- Gd2AgZn in P4/mmm, #123, +2% biaxial strain in the (001) plane, other dimensions held: DFT (PBEsol) magnetic moment 3.65 μ_B/atom
- Heusler FeCo2Ge in Fm-3m, -2% biaxial strain in the (110) plane: DFT (PBEsol) magnetic moment 1.35 μ_B/atom [experiment: unstrained FeCo2Ge (Fm-3m): saturation moment per atom 1.525 μB (polycrystal, magnetometry)]
- Ir2Co in C2/m, #12: DFT (LDA) magnetic moment 0.53 μ_B/atom
- Na2FeSnS4 in Fmm2, #42: DFT (PBEsol) magnetic moment 0.00 μ_B/atom
- YCrNi4 in F-43m, #216: rMS-RPBEl magnetic moment 0.93 μ_B/atom
- Nb2MoReTe8 in P3m1, #156: MS0 (remark: doubtful: the cells may be in different spin or electronic states, so their differences needn't come from the stated change) magnetic moment 0.10 μ_B/atom
- UCu2Si2 in P4/nmm: hybrid DFT (HSE06) magnetic moment 0.44 μ_B/atom [experiment: UCu2Si2 (I4/mmm): saturation moment per atom 0.31 μB (single crystal, 4.2 K, magnetisation)]
- TiNb2Mn3 in P4/mmm, +2.4% uniaxial strain along [001]: DFT (PBEsol) magnetic moment 0.00 μ_B/atom
- CrVNbN3 in I4mm, #107, on the lattice of CrTiNbN3: DFT (r2SCAN) magnetic moment 0.71 μ_B/atom
- Ba4Co2AuZn in P-6m2: hybrid DFT (HSE06) magnetic moment 0.45 μ_B/atom
- CoCu3Ni4 in P4/mmm: DFT (r2SCAN) magnetic moment 0.46 μ_B/atom
- GdAgOS in P4/nmm, #129: hybrid DFT (HSE06) magnetic moment 1.75 μ_B/atom
- Fe4RhGa5 in P4/mmm, #123: OFR2 magnetic moment 0.26 μ_B/atom
- BaSrMn4O8 in P-31m, #162: hybrid DFT (HSE06) magnetic moment 1.14 μ_B/atom
- Pd3CoPtNi7 in Pmm2, on the lattice of Fe3CoPtNi7: DFT (r2SCAN) magnetic moment 0.71 μ_B/atom
- Co2Pt2Ni in Imm2, #44, -2.25% biaxial strain in the (001) plane: DFT (PBEsol) magnetic moment 0.97 μ_B/atom
- Cu3Co4Ni5 in Pmm2, #25, at 20 GPa: AM05 magnetic moment 0.74 μ_B/atom
- NbAlCo in P6_3/mmc, #194, on the lattice of NbRuCo: DFT (r2SCAN) magnetic moment 0.00 μ_B/atom
- cubic perovskite KMnCl3, -1% biaxial strain in the (111) plane: DFT (PBEsol) magnetic moment 0.00 μ_B/atom
- Li4FeP2 in Immm: DFT (PBEsol) magnetic moment 0.39 μ_B/atom
- Co3Au3Sn2 in Pm, #6: HSE12s magnetic moment 0.00 μ_B/atom
- FePtNi4 in Cmmm, +1.5% biaxial strain in the (100) plane: DFT (r2SCAN) magnetic moment 1.09 μ_B/atom
- double perovskite La2FeCoO6 in R-3, #148, -1.5% uniaxial strain along [0001]: DFT (r2SCAN) magnetic moment 0.50 μ_B/atom
- PuIn3 in P4/mmm, #123, +0.8% biaxial strain in the (001) plane: DFT (PBEsol) (remark: not the ground state) magnetic moment 0.00 μ_B/atom